Computed values

Formula, Space group, System, Functional, Result, lab value
HfZr₃CN₃, Pm3̄m, -, HSE06 hybrid DFT, energy of formation -1.66 eV per atom, -
SrAl₄S₇, C2/c, [010] axis strained uniaxially by -2%, HSE06 hybrid DFT, theoretical band gap 3.89 eV, -
BaSb2O6, P4/mmm, -, MACE-MPA-0 (machine-learned potential), elastic constant C44 58.71 GPa; Poisson's ratio (Hill average) 0.262; longitudinal speed of sound in a polycrystal 6.307 km/s; transverse speed of sound in a polycrystal 3.580 km/s; elastic Debye temperature 483.6 K, -
K2Cd2OSe2, C2/m, +1.5% biaxial strain in the (010) plane, GW (G₀W₀@r²SCAN), theoretical smallest direct gap 2.517 eV, -
fluorite-type PtSn₂, -, -, DFT (PBEsol), "density of states within about 0.2 eV of the Fermi level 0.348 states/eV per atom; mean Fermi velocity 8.784 10⁵ m/s; Drude plasma energy (mean over directions) 5.859 eV; resistivity times mean free path, ρλ (mean over directions) 13.97 10⁻¹⁶ Ω m²", -
BaMg2Sb2, Fddd, -, r2SCAN meta-GGA, volume 33.3 Å³ per atom, BaMg2Sb2 (P-3m1): volume 31.92 Å³/atom (diffraction)
AlGeSe, R3̄m, -, DFT-LDA, hole mass (harmonic mean over directions) 0.167 m_e, -
NbZrN, P4/nmm, keeping the NbMoN lattice, r2SCAN meta-GGA, mean distance to the nearest neighbour 2.109 Å; mean distance from the Zr site to its first shell of neighbours 2.152 Å, -